r2SCAN+rVV10 gives brizziite (sodium antimonate) a lattice thermal conductivity in its best direction at 300 K by the Boltzmann equation in r2SCAN of 12.72 W/(m K).
DFT-r2SCAN predicts that chalcopyrite CuAlS2 (space group I-42d) has a lattice thermal conductivity along a at 300 K by the Boltzmann equation in r2SCAN of 7.07 W/(m K), a lattice thermal conductivity along b at 300 K by the Boltzmann equation in r2SCAN of 7.07 W/(m K), a lattice thermal conductivity along c at 300 K by the Boltzmann equation in r2SCAN of 6.87 W/(m K), a free path beyond which half of the heat is carried at 300 K by the Boltzmann equation in r2SCAN of 318.6 nm, a mean lattice thermal conductivity with one isotope of each element at 300 K by the Boltzmann equation in r2SCAN of 7.03 W/(m K) and a share of the heat-carrying phonons' scattering that is by four-phonon collisions at 300 K by the Boltzmann equation in r2SCAN of 14.7 %.
Boltzmann equation in r2SCAN predicts that BeCdSe₂ (space group Pna2₁) has a share of the lattice thermal conductivity that is tunnelling between modes at 300 K by the Boltzmann equation in r2SCAN of 1.82 %, a ratio of the best direction's lattice thermal conductivity to the worst's at 300 K by the Boltzmann equation in r2SCAN of 1.17, a lattice thermal conductivity in its worst direction at 300 K by the Boltzmann equation in r2SCAN of 6.08 W/(m K), a mean width of the phonons, as a share of their frequency, at 300 K by the Boltzmann equation in r2SCAN of 0.95 % and a mean lattice thermal conductivity in r2SCAN at 300 K of 6.6 W/(m K).
DFT-r2SCAN predicts that MnRu3 (space group P63/mmc) has a magnetic moment of 0.3 μB per atom.
DFT-r2SCAN predicts that Ga₃Co₂Sr (space group P6/mmm) has a volume of 17 Å³ per atom.
DFT-r2SCAN gives the (100) surface of Ag2HgGeSe2S2 (space group C2) a surface energy of 0.2 J/m².
DFT-PBEsol predicts that GaIn₂Na (space group P4/mmm) has a volume of 23 Å³ per atom.
r2SCAN+rVV10 predicts that ordered Mg₀.₈Zn₀.₂Se (space group R3m) has a lattice thermal conductivity along a at 300 K by the Boltzmann equation in r2SCAN of 15.06 W/(m K), a lattice thermal conductivity along b at 300 K by the Boltzmann equation in r2SCAN of 15.06 W/(m K), a lattice thermal conductivity along c at 300 K by the Boltzmann equation in r2SCAN of 10.75 W/(m K), a free path beyond which half of the heat is carried at 300 K by the Boltzmann equation in r2SCAN of 69.5 nm, a mean lattice thermal conductivity with one isotope of each element at 300 K by the Boltzmann equation in r2SCAN of 14.57 W/(m K) and a share of the heat-carrying phonons' scattering that is by four-phonon collisions at 300 K by the Boltzmann equation in r2SCAN of 16.3 %.
Boltzmann equation in r2SCAN gives β-lithium gallate a share of the lattice thermal conductivity that is tunnelling between modes at 300 K by the Boltzmann equation in r2SCAN of 0.96 %, a ratio of the best direction's lattice thermal conductivity to the worst's at 300 K by the Boltzmann equation in r2SCAN of 1.16, a lattice thermal conductivity in its worst direction at 300 K by the Boltzmann equation in r2SCAN of 20.05 W/(m K), a mean width of the phonons, as a share of their frequency, at 300 K by the Boltzmann equation in r2SCAN of 0.93 % and a mean lattice thermal conductivity in r2SCAN at 300 K of 21.75 W/(m K). Measurements on it find a thermal conductivity of 17 W/(m K) (single crystal, 295 K, 3-omega).
r2SCAN+U predicts that the (110) face of CoNdCaO₄ (space group I4mm) (spin polarisation off) (remark: may be polar) has a surface energy of 2.5 J/m².
r2SCANh predicts that CaTa4O11 (space group P6322) has a calculated least direct gap of 5.02 eV, a density of 7.63 g/cm³ and an energy above competing phases of -16 meV/atom. Experiment gives it a band gap of 4.5 eV (optical transmission) and a density of 7.58 g/cm³ (directly measured density).
DFT-r2SCAN gives InCdPS (space group R3m) a lattice thermal conductivity along a at 300 K by the Boltzmann equation in r2SCAN of 18.90 W/(m K), a lattice thermal conductivity along b at 300 K by the Boltzmann equation in r2SCAN of 18.90 W/(m K), a lattice thermal conductivity along c at 300 K by the Boltzmann equation in r2SCAN of 17.74 W/(m K), a free path beyond which half of the heat is carried at 300 K by the Boltzmann equation in r2SCAN of 222.1 nm, a mean lattice thermal conductivity with one isotope of each element at 300 K by the Boltzmann equation in r2SCAN of 19.13 W/(m K) and a share of the heat-carrying phonons' scattering that is by four-phonon collisions at 300 K by the Boltzmann equation in r2SCAN of 23.0 %.
DFT-r2SCAN gives lithium metaarsenate (space group R3c) a calculated least direct gap of 2.43 eV.
r2SCAN+DMFT at 600 K with a fixed double counting, paramagnetic, with an assumed rate for phonons predicts that Ni₃Fe₇ (space group C2/m) has a resistivity at 600 K by DMFT of 77 μΩ cm and a Seebeck coefficient at 600 K by DMFT of 1.3 μV/K.
r2SCAN+rVV10 predicts that ordered ZnTe₀.₅S₀.₅ (space group Cm) has a density of 5.15 g/cm³, an energy above competing phases of 48 meV/atom and a cohesive energy of 2.94 eV/atom.
DFT-r2SCAN predicts that the (114) face of Bi₄Ca₃ (space group Cmcm) has a surface energy of 0.4 J/m².
DFT-r2SCAN predicts that Cu₉SrGe₄ (space group I4/mcm) has a ratio of the second-greatest to the greatest of the three principal plasma energies of 1, a share of sunlight that a flat surface absorbs of 37 %, a transmittance of daylight through a film 10 nm thick of 19 %, a plasmonic quality −ε1/ε2 at 633 nm of 0.27, a reflectance at 633 nm of 65 % and a contrast of the reflectance between polarisations at 633 nm of 8 points.
DFT-r2SCAN gives VTiC₂ (space group R3̄m) a spread of the superconducting gap over the Fermi surface in r2SCAN, with any correction for spin-orbit coupling of 63 %, a London penetration depth without defects in r2SCAN, with any correction for spin-orbit coupling of 51 nm, a coherence length without defects in r2SCAN, with any correction for spin-orbit coupling of 85 nm, a product of λ and the phonons' mean square energy in r2SCAN, with any correction for spin-orbit coupling of 1271 meV² and a logarithmic mean energy of the phonons that couple of 36.7 meV.
DFT-r2SCAN predicts that Ta₂Bi₂₄O₄₁ (space group P222) has a hydrostatic piezoelectric coefficient of 0.0 pC/N, a largest piezoelectric shear coefficient of 61.0 pC/N and a largest coupling of a shear thickness vibration of 3.7 %.
Boltzmann equation in r2SCAN gives spinel zinc gallate (space group Fd3̄m) a share of the lattice thermal conductivity that is tunnelling between modes at 300 K by the Boltzmann equation in r2SCAN of 3.29 %, a ratio of the best direction's lattice thermal conductivity to the worst's at 300 K by the Boltzmann equation in r2SCAN of 1.00, a lattice thermal conductivity in its worst direction at 300 K by the Boltzmann equation in r2SCAN of 23.79 W/(m K), a mean width of the phonons, as a share of their frequency, at 300 K by the Boltzmann equation in r2SCAN of 1.55 %, a mean lattice thermal conductivity at 300 K by the Boltzmann equation in r2SCAN of 23.79 W/(m K) and a mean lattice thermal conductivity in r2SCAN at 300 K in grains of 20 nm of 5.08 W/(m K). Experimentally, it has a thermal conductivity of 22.1 W/(m K) (spinel, single crystal, 298 K).
DFT-HSE06 gives RhBiTe (space group P2₁3) (temperature: 300) a lattice thermal conductivity in its best direction at 300 K by the Boltzmann equation in HSE06 of 11.74 W/(m K), a mean lattice thermal conductivity with one isotope of each element at 300 K by the Boltzmann equation in HSE06 of 11.90 W/(m K), a share of the heat-carrying phonons' scattering that is by four-phonon collisions at 300 K by the Boltzmann equation in HSE06 of 2.9 %, a free path beyond which half of the heat is carried at 300 K by the Boltzmann equation in HSE06 of 133.5 nm, a lattice thermal conductivity along a at 300 K by the Boltzmann equation in HSE06 of 11.74 W/(m K) and a lattice thermal conductivity along b at 300 K by the Boltzmann equation in HSE06 of 11.74 W/(m K).
DFT-r2SCAN gives the (0001) surface of Sc5OsZn4 (space group R-3m) a surface energy of 1.6 J/m².
r2SCAN+rVV10 predicts that the (011̄2) face of Sc₅Li₃Te₈ (space group R3̄m) has a surface energy of 0.5 J/m².
r2SCAN+rVV10 predicts that the (101) surface of Gd2ReC2 (space group Pnma) has a surface energy of 1.8 J/m².